Simulation summary

Calculations on rock salt LiCl with PBE+D3(BJ) (remark: without LO-TO splitting) yield a top zone-centre optical mode of 215 cm^-1. Experiment gives LiCl (Fm-3m) a highest zone-centre phonon of 201 cm⁻¹ (film, far-infrared transmission).

With PBE, we obtain for ordered Ge1.5Si1.5N4 (space group Pm) (-1.5% uniaxial strain along [100]) a length of lattice vector a of 7.748 Å, a b-axis length of 3.020 Å, a c-axis lattice parameter of 7.907 Å, a mass density of 4.258 g/cc, an average distance from each atom to its closest neighbor of 1.769 Å and a shortest Si–neighbor distance in the first coordination shell of 1.724 Å.

With PBEsol, we obtain for ordered Ga0.5Al0.5P (space group P3m1) (at 4 GPa) (remark: without LO-TO splitting) a top zone-centre optical mode of 467 cm^-1.

With PBEsol, we obtain for HfNb3O8 (space group Pmmm) a volume of 11.9 Å3/atom.

With PBE0@PBE, we obtain for ordered InSe0.75S0.25 (space group P3m1) (-2.4% biaxial strain in the (0001) plane) a theoretical minimum direct band gap of 2.148 eV.

Calculations on Mg2CdPb (space group F-43m) with LAK (remark: doubtful) yield an average Fermi velocity of 9.091 10⁵ m/s.

Calculations on ZrSn3O8 (space group P2) with PET-OMat-S (machine-learned potential) yield a volume of 12.5 Å3/atom.

With MACE-MPA-0 (machine-learned potential), we obtain for LiBiO3 (space group R-3c) an incompressibility of 105 GPa.

Calculations on rock salt TiC (space group Fm-3m) with LDA yield a density of states within about 0.2 eV of the Fermi energy of 0.151 states/eV per atom, an average Fermi velocity of 5.573 10⁵ m/s, a ħω_p (directional average) of 3.523 eV and an orientation-averaged ρλ product of 24.34 10⁻¹⁶ Ω m².

With PET-MAD-S 1.6 (machine-learned potential), we obtain for ordered Mg0.5Zn0.5Se (space group P3m1) a Voigt–Reuss–Hill shear modulus of 21.58 GPa, a Young's modulus E in the Hill approximation of 56.98 GPa, a C11 of 83.25 GPa, a C12 of 38.99 GPa, a C13 of 33.31 GPa and a C33 of 97.33 GPa.

With PBE, we obtain for Ni4Cd2Si7 (space group C2/m) a length of lattice vector a of 13.05 Å, a b-axis length of 3.836 Å, a c-axis lattice parameter of 8.203 Å and a ∠(a, c) of the conventional cell of 110.9 °.

Calculations on Al4PN3 (space group Cm) with PBEsol (remark: without LO-TO splitting) yield a top zone-centre optical mode of 642 cm^-1.

With PET-OMat-S (machine-learned potential), we obtain for MgZn5P (space group P4/mmm) a volume of 16.9 Å3/atom.

Calculations on KSbO3 (space group R-3) (on the lattice of AgSbO3) with PBE yield an average distance from each atom to its closest neighbor of 2.101 Å and a ⟨d⟩ from the K site to its 3 NNs of 2.499 Å.

With PBE+D3(BJ), we obtain for ordered TlGaS0.5Se1.5 (space group P3m1) (at 0.5 GPa) a volume of 26.2 Å3/atom.

With r²SCAN, we obtain for SnSi4C3Ge2 (space group R3m) a density of states within about 0.2 eV of the Fermi energy of 0.220 states/eV per atom.

With r²SCAN, we obtain for YAlO3 (space group R-3c) a wavenumber of the lowest-lying optical phonon at the Brillouin zone centre (negative if imaginary) of 32.22 cm^-1.

With PBEsol, we obtain for Mg4VN4 (space group P-43m) (spins ferromagnetic) a theoretical Eg of 0.00 eV.

Calculations on cubic SrTiO3 with rigid-ion Morse (force field) yield a ΔE relative to P63/mmc of -74.17 meV per atom.

Calculations on MgZn6O7 (space group Imm2) (+3% biaxial strain in the (001) plane) with rigid-ion Morse (force field) yield a strain energy of 4.109 meV per atom and an average in-plane stress (σxx + σyy)/2 (tensile > 0) of 1.690 GPa.

With r²SCAN, we obtain for LaYHf2O7 (space group Imma) (remark: doubtful: it includes the strain energy of another functional's geometry) a formation energy of -3.94 eV per atom.

With PBEsol, we obtain for MoPt2Si3 (space group Pmc21) a d_max from Mo to its first coordination shell of 2.914 Å.

With PBE+D3(BJ), we obtain for Bi5SbTe6 (space group P3m1) (+1.5% biaxial strain in the (0001) plane, other dimensions held) a strain energy of 4.331 meV per atom and an average in-plane stress (σxx + σyy)/2 (tensile > 0) of 1.366 GPa.

Calculations on Pb2ZrTiO6 (space group I4mm) (-1.5% biaxial strain in the (001) plane) with PBEsol yield a volume of 13.3 Å3/atom.